Calculated properties

crystal, space group, theory, r2SCAN gap without SOC [eV], experiment
CsCl-type SrTe, -, r²SCAN, 0.88, SrTe (Fm-3m): smallest direct gap = 3.6 eV (optical spectroscopy)
ZrOF2, Pnna, r²SCAN, 5.23, -
C19H15N3OS, P21, r²SCAN, 2.63, -
GaTeBr, Cmc21, r²SCAN, 2.45, -
Rb3Ag3MgCl8, R-3m, r²SCAN, 3.37, -
La2BiInO7, Imma, r²SCAN, 1.37, -
Ca10V6O25, P-6, r²SCAN, 2.68, -
Sr6Sb2O11, P1, r²SCAN, 3.29, -
ordered In0.5Ga0.5F2, C2/c, r²SCAN, 2.32, -
C8H18N10S2, P-1, r²SCAN, 2.21, -
Cs3Au3Bi2, R-3m, r²SCAN, 1.31, -
CuZrNS, R-3m, r²SCAN, 0.77, -
SnO, P212121, r²SCAN, 0.93, SnO (P4/nmm): band gap = 0.7 eV
Cs2UO2Cl4, C2/m, r²SCAN, 2.56, -
KNaCa2Br6, R3, r²SCAN, 5.35, -
TlAcNb2O7, P4/mmm, r²SCAN, 2.07, -
Sr2IF3, C2/m, r²SCAN, 4.77, -
C8H7NO2S, P21/c, r²SCAN, 3.67, -
GeSe, Cmcm, r²SCAN, 0.53, GeSe (orthorhombic): band gap = 1.2 eV (approximate value)
YAlCO, P63mc, r²SCAN, 1.67, -
K3ZnH5, I4/mcm, r²SCAN, 4.17, -
SrYCuTe2S, Cmcm, r²SCAN, 0.83, -
SnPO3F, P21/c, r²SCAN, 3.75, -
Sc2P3N7, P-421m, r²SCAN, 3.21, -
Fr3As2Br9, P-3m1, r²SCAN, 2.17, -
Li4TlF7, F-43m, r²SCAN, 4.49, -
Nb5O12F, Pmma, r²SCAN, 2.15, -
KTe2F9, P-1, r²SCAN, 5.21, -
Li2SrCdCl6, C2/c, r²SCAN, 4.76, -
KBeInF4, P21/m, r²SCAN, 1.46, -
C2H3Cl3, Pnma, r²SCAN, 4.91, -
PS2, P21, r²SCAN, 1.69, -